BaAu2Ga2 [P4/nmm] was studied in HSE06 hybrid DFT, where its calculated bandgap equals 0.00 eV.

Within PBEsol+DMFT, HfTiCo2B6 [C2/m] (2 + 2 superlattice) is found to have a calculated bandgap of 0.00 eV.

MnCo2Sn [P4/mmm] was studied in r2SCAN+SOC, where its calculated bandgap equals 0.00 eV.

Within DFT (PBEsol), Ag2ZnCdInGa [Pm] (1 + 1 superlattice) is found to have a calculated bandgap of 0.00 eV.

Within BEEF-vdW, Sc4Mn4Si3Ge [Pm] is found to have a calculated bandgap of 0.00 eV.

Within HSE06 hybrid DFT, BaSrCu2Si4 [C2/m] (2 + 2 superlattice) is found to have a calculated bandgap of 0.00 eV.

Within TPSSh, YSF [C2/m] is found to have a calculated bandgap of 3.74 eV.

Within DFT (PBEsol), Mg4Ru2CuAg [P4/mmm] (1 + 1 superlattice) is found to have a calculated bandgap of 0.00 eV.

zinc gallium selenide (ZnGa2Se4) [P-42m] was studied in DFT-LDA, where its calculated bandgap equals 1.02 eV. When ZnGa2Se4 (phase not stated) is measured, the band gap is 2.2 eV (298 K, approximate).

Within DFT (PBEsol), Fe2CuCo2NiCdGa [P-4m2] (2 + 2 superlattice) is found to have a calculated bandgap of 0.00 eV.

Within r2SCAN+D3(BJ), SrInSnH [P3m1] is found to have a calculated bandgap of 0.68 eV.

Within r2SCAN meta-GGA, SnGeSi2C2 [I-4m2] (1 + 1 superlattice) is found to have a calculated bandgap of 0.00 eV.

ZrTiSi2O8 [Pmma] (2 + 2 superlattice) was studied in ωB97X, where its calculated bandgap equals 9.38 eV.

CaIrO3-type magnesium metagermanate was studied in DFT (PBEsol), where its calculated bandgap equals 2.77 eV. In the lab, MgGeO3 (Pbca) shows an optical gap of 5.68 eV (polycrystal, 295 K, diffuse reflectance).

Within DD-RSH-CAM, fergusonite yttrium niobate is found to have a calculated bandgap of 6.41 eV. In the lab, YNbO4 (C2/c) shows an optical gap of 4.3 eV (luminescence excitation spectrum).

TaTiIr2Rh2Zn2 [P-4m2] (1 + 1 superlattice) was studied in r2SCAN meta-GGA, where its calculated bandgap equals 0.00 eV.

Within DFT (PBEsol), SrSbO2Br [P21/m] is found to have a calculated bandgap of 3.16 eV.

Within DFT (PBEsol), Zr6PtPd [Pm-3] is found to have a calculated bandgap of 0.00 eV.

Re2S2TeSe [Imm2] (1 + 1 superlattice) was studied in AM05, where its calculated bandgap equals 0.00 eV.

silver dicyanamide (AgC2N3) [Cmcm] was studied in M11, where its calculated bandgap equals 9.16 eV.

Within BEEF-vdW, CoSeS [Pmn21] is found to have a calculated bandgap of 0.00 eV.

Within DFT-LDA, Nb2Mo2C3 [R3m] (4 + 4 superlattice) is found to have a calculated bandgap of 0.00 eV.

BaCuAs [P63/mmc] was studied in HSE06 hybrid DFT (remark: doubtful), where its calculated bandgap equals 0.25 eV.

LiAu2 [Fd-3m] was studied in DFT (PBEsol), where its calculated bandgap equals 0.00 eV.